According to HSE06 hybrid DFT, V₂NaO₄F (Pmmn, no. 59) has a calculated minimum direct band gap of 3.96 eV, a ρ of 3.31 g/cm3 and an energy relative to the most stable decomposition products of 4 meV per atom. Experimentally, it has a density of 3.5 g/cm³ (directly measured density).
According to HSE06 hybrid DFT, SrRbB₃O₆ (C222₁, no. 20) has a calculated minimum direct band gap of 5.97 eV.
At the r²SCAN+rVV10 level, Na₁₆Hg₃Te₈ (sodium mercury telluride) (P4/mmm, no. 123) shows a calculated minimum direct band gap of 1.42 eV.
At the r2SCAN meta-GGA level, MgBeO₂ (magnesium beryllium oxide) (I4̄2d, no. 122) shows a calculated minimum direct band gap of 5.55 eV.
At the HSE06 hybrid DFT level, orthorhombic Cu₂BaS₂ shows a calculated minimum direct band gap of 2.07 eV and a calculated band gap with SOC of 2.07 eV. In the lab, Cu2BaS2 (Pnma) shows a band gap of 2.3 eV (α).
At the DFT (PBEsol) level, BaZnO₂ (barium zinc oxide) (P3₁21, no. 152) shows a calculated minimum direct band gap of 2.45 eV.
According to r²SCAN+rVV10, ZrLu₂CaSeS₅ (P1, no. 1) has a calculated minimum direct band gap of 2.21 eV.
At the HSE06 hybrid DFT level, ilmenite CdTiO3 (R-3) shows a calculated minimum direct band gap of 4.76 eV and a calculated band gap with SOC of 4.66 eV. When CdTiO3 (R-3) is measured, the band gap is 4.0 eV (film, 151.04 nm, UV-Vis transmission) and the band gap is 4.03 eV (film, 174.85 nm, UV-Vis transmission).